DFT results

crystal	symmetry	theory	result	experiment
C15 ZrFe2	-	GGA-PBEsol	volume 14 Å³/atom	volume = 14.83 Å³/atom (diffraction)
LaLuP2	Imma	GGA-PBEsol	volume 24 Å³/atom	-
MnAu2	I4/mmm	r²SCAN	density of states within about 0.2 eV of the Fermi level 0.321 states/eV per atom; mean Fermi velocity 8.676 10⁵ m/s; spin polarisation near the Fermi level -13.20 %; shear modulus (Hill average) 33.89 GPa; Young's modulus (Hill average) 93.57 GPa; elastic constant C11 139.2 GPa	-
ScGa3C3	P63/mmc	HSE	volume 12 Å³/atom	-